## rhombohedral Sn2GeSi (R3m)
GGA-PBEsol results
bulk modulus K: 57 GPa

## trigonal Cu3O (P-31m), at 6 GPa
r²SCAN results
unit cell dimension a: 4.663 Å
c: 4.397 Å
ρ: 8.288 g/cm3
average nearest-neighbor distance: 2.036 Å
shortest bond length from O to its first coordination sphere: 2.036 Å
longest O–X distance (X = first-shell neighbor): 2.036 Å

## tetragonal SnGeO4 (I-4m2), -2.4% biaxial strain in the (001) plane, other dimensions held
MACE-MPA-0+D3(BJ) (machine-learned potential) results
strain energy: 17.76 meV per atom
⟨σ_∥⟩ (tension positive): -10.15 GPa

## ZrAuCu4 (F-43m)
r2SCAN+rVV10 results
ΔE_f: -0.30 eV/atom

## tetragonal Ag2CoSnS4 (I-42m)
PBEsol+DMFT results
largest paramagnetic-state d-shell local moment at long times: 2.837 μB
largest equal-time local magnetic moment of any d shell: 2.878 μB

## Mg2Zn2STeSe2 (Pmm2)
GGA-PBEsol results
effective mass of electrons: 0.14 m₀

## monoclinic NbAs2 (niobium diarsenide) (C2/m), +3% biaxial strain in the (100) plane
r²SCAN results
average volume per atom: 19.0 A^3/atom
lab value: unstrained NbAs2 (C2/m): volume = 18.01 Å³/atom (295 K, diffraction)

## orthorhombic Sr2CdBi2 (Cmc2_1)
r2SCAN0 results
calculated band gap: 1.26 eV